[PET-OMat-S (machine-learned potential)] Hf2Fe7 in No. 12: cell volume per atom = 13.3 Å³/atom
[SevenNet-l3i5 (machine-learned potential)] SrHfSb in I4/mmm: cell volume per atom = 29.3 Å³/atom
[PET-OMat-S (machine-learned potential)] C3Si7 in No. 8, +2.4% (001) biaxial strain, out-of-plane dimension fixed: total energy per atom referenced to zero strain = 14.73 meV atom⁻¹, average in-plane stress (tensile positive) = 6.910 GPa
[GGA-PBEsol] Pb6CdS7 in I4/mmm, -0.5% biaxial strain in the (001) plane: cell volume per atom = 24.7 Å³/atom
[GW (G0W0 from PBEsol)] Ga3AlPAs3 in No. 156, biaxially strained by +2% in the (10-10) plane: calculated energy gap = 1.39 eV
[MACE-MPA-0 (machine-learned potential)] CsHfBr3 in P63/mmc (remark: without LO-TO splitting): top zone-centre optical mode = 149 cm^-1
[M06-HF] MgSc2SiO6 in P-6m2: calculated energy gap = 9.94 eV
[WC] ScTeCl, sheet: calculated E_g (direct) = 1.514 eV
[HSE] dihafnium silicide in No. 140, under uniaxial strain of +3% in the [100] direction, other dimensions fixed: calculated energy gap = 0.00 eV
[rev-vdW-DF2] Sn4S2OSe3Te2 in No. 6, biaxially strained by +1.6% in the (001) plane: cell volume per atom = 25.7 Å³/atom
[TASK] LiCaBN2 in I-4m2 (remark: doubtful): hole conductivity effective mass (directional harmonic mean) = 3.594 m0
[HSE06+D3(BJ)] C8H7Cl4N2O2 in No. 11: cell volume per atom = 11.9 Å³/atom [measured: volume = 11.99 Å³/atom (100 K, diffraction)]
[SevenNet-0 (machine-learned potential)] OsP in No. 62: cell volume per atom = 14.6 Å³/atom
[r²SCAN] Ni2Fe in P2/m: total magnetic moment per atom = 1.42 μB/atom [measured: Ni2Fe (alloy, Fm-3m): saturation moment per atom = 1.444 μB (2 K, SQUID)]
[PET-OMat-S (machine-learned potential)] Hf3FeCu in No. 69: cell volume per atom = 18.2 Å³/atom
[EAM (force field)] khatyrkite (Al2Cu): G_VRH = 55.38 GPa, modulus of elasticity (Hill average) = 146.1 GPa, elastic tensor component C11 = 202.6 GPa, elastic tensor component C12 = 92.32 GPa, elastic tensor component C13 = 96.28 GPa, elastic tensor component C33 = 237.4 GPa [measured: shear modulus = 41.4 GPa (4.2 K, ultrasonic pulse-echo), Young's modulus = 109.9 GPa (theta phase, 4.2 K, pulse-echo-overlap ultrasound)]